LuOs2 (P63/mmc): calculated and measured properties

Debye temperature. Calculations give 237 K with DFT (r2SCAN). In the lab it is 270 K (hexagonal Laves C14, MgZn2-type, calorimetric, low-temperature heat capacity).